Simulation summary

formula & space group & case & experiment & theory & remark & result \\
\hline
ZnIn2SnO6 & R-3 & - & - & r²SCAN & - & energy of formation -1.7 eV per atom \\
MnPd2O6 & P-31m & - & - & GGA-PBEsol & - & mean electron mass 0.75 electron masses \\
cubic SbRh3 & Pm-3m, cubic & in the VRh3 lattice & - & r²SCAN & - & resistivity at 300 K 10 μΩ cm \\
tetragonal Li2BF5 & I4_1/amd, tetragonal & - & - & r²SCAN & - & mean electronic relative permittivity 1.847; long-wavelength refractive index (mean over directions) 1.359; birefringence (extraordinary less ordinary index) -0.010 \\
monoclinic K2GeSeTe & P2_1/m, monoclinic & - & - & GGA-PBEsol & - & mean electron mass 0.30 electron masses \\
orthorhombic SnInF5 & Immm, orthorhombic & - & - & SevenNet-0 (machine-learned potential) & - & bulk modulus 33 GPa \\
Ca2PdIn & P4/mmm & - & - & HSE & - & bulk modulus 40 GPa \\
anatase (TiO2) & - & -1% (100) biaxial strain & unstrained TiO2 (anatase, I41/amd): highest zone-centre phonon 639 cm⁻¹ (powder, Raman) & GGA-PBEsol & without LO-TO splitting & top optical phonon 641 cm⁻¹ \\